Calculated properties

Mn2GaAl2Pb (space group No. 99) (on the lattice of Mn2GaAl2Ge) was studied in DFT (PBE), where its mean nearest-neighbour distance equals 2.515 Å and its mean bond length between the Pb site and its 9 nearest neighbours equals 2.718 Å. alpha-WO3 (space group No. 130) was studied in DFT (PBEsol) (remark: doubtful), where its mean nearest-neighbour distance equals 1.823 Å, its cell parameter along the c axis equals 7.882 Å and its shortest W nearest-neighbor distance equals 1.748 Å. When it is measured, a = 5.288, c = 7.863 Å (diffraction). Ti3CN2 (space group No. 71) (+2.4% biaxial strain in the (010) plane, other dimensions held) was studied in r2SCAN meta-GGA, where its mean nearest-neighbour distance equals 2.131 Å, its min. C–1NN distance equals 2.131 Å and its maximum first-shell C–neighbour separation r_max equals 2.160 Å. Ga4As3P (space group No. 215) (on the lattice of In4As3P) was studied in DFT (PBE), where its mean nearest-neighbour distance equals 2.632 Å and its mean bond length between the Ga site and its 4 nearest neighbours equals 2.656 Å. Within DFT (PBE), an ultrathin sheet of C (-1.2% biaxial strain in its plane) is found to have a mean nearest-neighbour distance of 1.407 Å, a separation of the outermost nuclei along the surface normal of 0.000 Å, a min. C–1NN distance of 1.407 Å and a maximum first-shell C–neighbour separation r_max of 1.407 Å. Within DFT (PBEsol), Ca3In2As4 (space group No. 58) (+3% biaxial strain in the (010) plane, other dimensions held) is found to have a mean nearest-neighbour distance of 2.802 Å, a min. As–1NN distance of 2.684 Å and a maximum first-shell As–neighbour separation r_max of 3.492 Å. Within DFT (PBEsol), HgSi4 (space group No. 68) (on the lattice of CuSi4) is found to have a mean nearest-neighbour distance of 2.302 Å and a mean bond length between the Hg site and its 8 nearest neighbours of 2.561 Å. Within DFT (PBEsol), Ce3In (space group No. 221) (+1.5% biaxial strain in the (110) plane, other dimensions held) is found to have a mean nearest-neighbour distance of 3.320 Å, a min. In–1NN distance of 3.320 Å and a maximum first-shell In–neighbour separation r_max of 3.370 Å.